Calculations on Rb2PtC2 (space group P-3m1) with PBEsol yield a lattice parameter a of 5.350 Å, a unit-cell parameter c of 5.189 Å, a density ρ of 5.035 g cm⁻³, a ⟨dNN⟩ of 2.156 Å, a shortest center-to-vertex distance in the Pt coordination polyhedron of 1.956 Å and a maximum first-shell Pt–neighbour separation r_max of 1.956 Å. Experimentally, it has a = 5.369, c = 5.224 Å (diffraction).

Calculations on vacancy-ordered double perovskite Cs2SnCl6 (space group Fm-3m) (at 3 GPa) with PBEsol yield a lattice parameter a of 9.821 Å, a density ρ of 4.187 g cm⁻³, a ⟨dNN⟩ of 2.665 Å, a shortest center-to-vertex distance in the Cl coordination polyhedron of 2.434 Å, a maximum first-shell Cl–neighbour separation r_max of 2.434 Å and a dilatation ΔV/V of -14.47 %. In experiments on Cs2SnCl6 (Fm-3m) at ambient pressure, a = 10.382 Å.

Calculations on half-Heusler TiCoSb (space group F-43m) (at 8 GPa) with PBEsol yield a lattice parameter a of 5.729 Å, a density ρ of 8.074 g cm⁻³, a ⟨dNN⟩ of 2.481 Å, a shortest center-to-vertex distance in the Sb coordination polyhedron of 2.481 Å, a maximum first-shell Sb–neighbour separation r_max of 2.481 Å and a dilatation ΔV/V of -4.494 %. Measurements on TiCoSb (C1b half-Heusler, F-43m) at ambient pressure find a = 5.883 Å (X-ray powder diffraction).

Calculations on zincite (ZnO) (at 8 GPa) with PBEsol yield a lattice parameter a of 3.179 Å, a unit-cell parameter c of 5.131 Å, a density ρ of 6.017 g cm⁻³, a ⟨dNN⟩ of 1.938 Å, a shortest center-to-vertex distance in the Zn coordination polyhedron of 1.938 Å and a maximum first-shell Zn–neighbour separation r_max of 1.944 Å. When ZnO (P63mc) at ambient pressure is measured, the density is 5.6 g/cm³ (pigment). When ZnO (wurtzite, P63mc) at ambient pressure is measured, a = 3.25, c = 5.21 Å (300 K).

Calculations on L21 TiNi2Sn (at 2 GPa) with PBEsol yield a lattice parameter a of 6.016 Å, a density ρ of 8.663 g cm⁻³, a ⟨dNN⟩ of 2.605 Å, a shortest center-to-vertex distance in the Sn coordination polyhedron of 2.605 Å, a maximum first-shell Sn–neighbour separation r_max of 2.605 Å and a dilatation ΔV/V of -1.104 %. In the lab, TiNi2Sn (AlCu2Mn type, Fm-3m) at ambient pressure shows a density of 8.35 g/cm³ (powder, X-ray density). In the lab, TiNi2Sn (Fm-3m) at ambient pressure shows a = 6.09 Å.

Calculations on ScAgO2 (space group P6_3/mmc) with PBEsol yield a lattice parameter a of 3.196 Å, a unit-cell parameter c of 12.28 Å, a density ρ of 5.652 g cm⁻³ and a ⟨dNN⟩ of 2.064 Å.

With PBEsol, we obtain for B2 NiAl (space group Pm-3m) (at 5 GPa) a lattice parameter a of 2.836 Å, a density ρ of 6.240 g cm⁻³, a ⟨dNN⟩ of 2.456 Å, a shortest center-to-vertex distance in the Al coordination polyhedron of 2.456 Å, a maximum first-shell Al–neighbour separation r_max of 2.456 Å and a dilatation ΔV/V of -2.814 %. Experiment gives NiAl (CsCl type, Pm-3m) at ambient pressure a = 2.89 Å (phase in Cr-NiAl eutectic). Experiment gives NiAl (Pm-3m) at ambient pressure a density of 5.9 g/cm³ (298 K).

With r²SCAN, we obtain for rock-salt ScN (space group Fm-3m) a lattice parameter a of 4.498 Å, a density ρ of 4.303 g cm⁻³, a ⟨dNN⟩ of 2.249 Å, a shortest center-to-vertex distance in the N coordination polyhedron of 2.249 Å and a maximum first-shell N–neighbour separation r_max of 2.249 Å. As measured, it has a = 4.501 Å (rock-salt, relaxed) and a density of 4.21 g/cm³ (B1).

With PBEsol, we obtain for niningerite (MgS) a lattice parameter a of 5.181 Å, a density ρ of 2.692 g cm⁻³, a ⟨dNN⟩ of 2.590 Å, a shortest center-to-vertex distance in the Mg coordination polyhedron of 2.590 Å and a maximum first-shell Mg–neighbour separation r_max of 2.590 Å. In experiments on it, a = 5.2 Å (cubic, 298 K) and the density is 2.68 g/cm³ (cubic, theoretical density).

With PBEsol, we obtain for Ta2NbN3 (space group P-62m) a lattice parameter a of 5.184 Å, a unit-cell parameter c of 2.890 Å, a density ρ of 12.27 g cm⁻³ and a ⟨dNN⟩ of 2.083 Å.

With PBEsol, we obtain for α-GeTe (space group R3m) a lattice parameter a of 4.156 Å, a unit-cell parameter c of 10.44 Å, a density ρ of 6.385 g cm⁻³ and a ⟨dNN⟩ of 2.827 Å. Experimentally, it has a = 4.19, c = 10.6 Å (rhombohedrally distorted NaCl type) and a density of 6.14 g/cm³.

Calculations on CdI2-type PdTe2 (-1.5% uniaxial strain along [11-20]) with PBEsol yield a lattice parameter a of 4.040 Å, a unit-cell parameter c of 5.106 Å, a density ρ of 8.405 g cm⁻³, a ⟨dNN⟩ of 2.692 Å, a shortest center-to-vertex distance in the Te coordination polyhedron of 2.692 Å and a maximum first-shell Te–neighbour separation r_max of 2.696 Å. Measurements on unstrained PdTe2 (Cd(OH)2 (C6) type, P-3m1) find a density of 8.33 g/cm³ (single crystal, pycnometry). Measurements on unstrained PdTe2 (Cd(OH)2 type, P-3m1) find a = 4.037, c = 5.126 Å (293 K, X-ray powder diffraction).

Calculations on Ti (space group P6/mmm) (at 12 GPa) with PBEsol yield a lattice parameter a of 4.381 Å, a unit-cell parameter c of 2.727 Å, a density ρ of 5.261 g cm⁻³, a ⟨dNN⟩ of 2.595 Å, a shortest center-to-vertex distance in the Ti coordination polyhedron of 2.529 Å and a maximum first-shell Ti–neighbour separation r_max of 2.874 Å. Measurements on Ti (P6/mmm) at ambient pressure find a = 4.62, c = 2.829 Å (300 K, X-ray diffraction). Measurements on Ti (P63/mmc) at ambient pressure find a density of 4540 kg/m³ (at STP).

Calculations on LiNO3 (space group R-3c) with PBEsol yield a lattice parameter a of 4.688 Å, a unit-cell parameter c of 14.89 Å, a density ρ of 2.424 g cm⁻³, a ⟨dNN⟩ of 1.435 Å, a shortest center-to-vertex distance in the O coordination polyhedron of 1.260 Å and a maximum first-shell O–neighbour separation r_max of 1.260 Å. In the lab, it shows a = 4.692, c = 15.206 Å (calcite type (NaNO3 structure), hexagonal cell, 293 K) and a density of 2.38 g/cm³ (hexagonal).

Calculations on beta-AgI with PBEsol yield a lattice parameter a of 4.557 Å, a unit-cell parameter c of 7.450 Å, a density ρ of 5.819 g cm⁻³ and a ⟨dNN⟩ of 2.791 Å. As measured, it has a = 4.596, c = 7.5 Å (iodargyrite, zincite type, 298 K, X-ray diffraction) and a density of 5.67 g/cm³ (β, wurtzite).

Calculations on Li2CN2 (space group I4/mmm) (+3% biaxial strain in the (001) plane) with PBEsol yield a lattice parameter a of 3.768 Å, a unit-cell parameter c of 8.524 Å, a density ρ of 1.480 g cm⁻³, a ⟨dNN⟩ of 1.576 Å, a shortest center-to-vertex distance in the N coordination polyhedron of 1.237 Å and a maximum first-shell N–neighbour separation r_max of 1.237 Å. When unstrained Li2CN2 (tetragonal, I4/mmm) is measured, a = 3.69, c = 8.67 Å and the density is 1.51 g/cm³.

Calculations on CaZn2Sb2 (space group P-3m1) with PBEsol yield a lattice parameter a of 4.413 Å, a unit-cell parameter c of 7.337 Å, a density ρ of 5.561 g cm⁻³ and a ⟨dNN⟩ of 2.773 Å. Experimentally, CaZn2Sb2 (P-3m1) has a = 4.441, c = 7.464 Å (diffraction).

Calculations on NaCl-type KBr (at 3 GPa) with PBEsol yield a lattice parameter a of 6.262 Å, a density ρ of 3.220 g cm⁻³, a ⟨dNN⟩ of 3.131 Å, a shortest center-to-vertex distance in the K coordination polyhedron of 3.131 Å, a maximum first-shell K–neighbour separation r_max of 3.131 Å and a dilatation ΔV/V of -12.86 %. In the lab, KBr (cubic, Fm-3m) at ambient pressure shows a density of 2.75 g/cm³ (specific gravity). In the lab, KBr (rock salt, Fm-3m) at ambient pressure shows a = 6.59 Å (single crystal, X-ray diffraction).

Calculations on MgZnSSe (space group P3m1) (-0.5% biaxial strain in the (0001) plane) with PBEsol yield a lattice parameter a of 3.948 Å, a unit-cell parameter c of 6.596 Å, a density ρ of 3.743 g cm⁻³, a ⟨dNN⟩ of 2.412 Å, a shortest center-to-vertex distance in the Se coordination polyhedron of 2.434 Å and a maximum first-shell Se–neighbour separation r_max of 2.496 Å.

With PBEsol, we obtain for famatinite Cu3SbS4 (space group I-42m) (at 4 GPa) a lattice parameter a of 5.262 Å, a unit-cell parameter c of 10.48 Å, a density ρ of 5.045 g cm⁻³, a ⟨dNN⟩ of 2.253 Å, a shortest center-to-vertex distance in the S coordination polyhedron of 2.226 Å and a maximum first-shell S–neighbour separation r_max of 2.433 Å. When Cu3SbS4 (famatinite, I-42m) at ambient pressure is measured, a = 5.38, c = 10.76 Å and the density is 4.635 g/cm³ (300 K).

Calculations on hexagonal PdTe (-1.2% uniaxial strain along [0001]) with PBEsol yield a lattice parameter a of 4.175 Å, a unit-cell parameter c of 5.546 Å, a density ρ of 9.283 g cm⁻³, a ⟨dNN⟩ of 2.777 Å, a shortest center-to-vertex distance in the Te coordination polyhedron of 2.781 Å and a maximum first-shell Te–neighbour separation r_max of 2.781 Å. In the lab, unstrained PdTe (NiAs type, P63/mmc) shows a = 4.135, c = 5.674 Å. In the lab, unstrained PdTe (kotulskite, nickeline type, P63/mmc) shows a density of 9.18 g/cm³.

Calculations on rhombohedral Al4C3 (space group R-3m) (+0.75% uniaxial strain along [0001]) with PBEsol yield a lattice parameter a of 3.336 Å, a unit-cell parameter c of 25.17 Å, a density ρ of 2.957 g cm⁻³, a ⟨dNN⟩ of 1.973 Å, a shortest center-to-vertex distance in the Al coordination polyhedron of 1.931 Å and a maximum first-shell Al–neighbour separation r_max of 2.182 Å. Experiment gives unstrained Al4C3 (D7_1, R-3m) a = 3.338, c = 25.117 Å. Experiment gives unstrained Al4C3 (hexagonal, R-3m) a density of 2.99 g/cm³.

Calculations on B2 ScRu (space group Pm-3m) with PBEsol yield a lattice parameter a of 3.169 Å, a density ρ of 7.620 g cm⁻³ and a ⟨dNN⟩ of 2.744 Å. Measurements on it find a = 3.203 Å (diffraction) and a density of 7.4 g/cm³ (B2).

Calculations on stishovite (SiO2) (space group P4_2/mnm) (-2.4% uniaxial strain along [110]) with PBEsol yield a lattice parameter a of 4.141 Å, a unit-cell parameter c of 2.702 Å, a density ρ of 4.308 g cm⁻³, a ⟨dNN⟩ of 1.767 Å, a shortest center-to-vertex distance in the Si coordination polyhedron of 1.761 Å and a maximum first-shell Si–neighbour separation r_max of 1.806 Å. Measurements on unstrained SiO2 (stishovite, P42/mnm) find a = 4.179, c = 2.665 Å (298 K, X-ray diffraction) and a density of 4.29 g/cm³ (from X-ray cell).